When unstrained OPb (tetragonal alpha-OPb, P4/nmm) is measured, the band gap is 1.9 eV (optical measurement). r2SCAN+rVV10 predicts that OPb [No. 129] (in the unit cell of SnO) has a theoretical E_gap of 0.67 eV.
Experiment gives unstrained NSc (Fm-3m) a band gap of 0.9 eV. r2SCANh gives rock-salt NSc ((001) biaxial strain, ε_∥ = +3.6%, ε_⊥ = 0) a theoretical E_gap of 0.96 eV.
r²SCAN predicts that Cu6SeS5 [Cm] (-0.8% biaxial strain in the (010) plane) has a theoretical E_gap of 0.00 eV.
GGA-PBEsol predicts that alpha-CsCrCl3 [P63/mmc] (no spin) has a theoretical E_gap of 0.00 eV.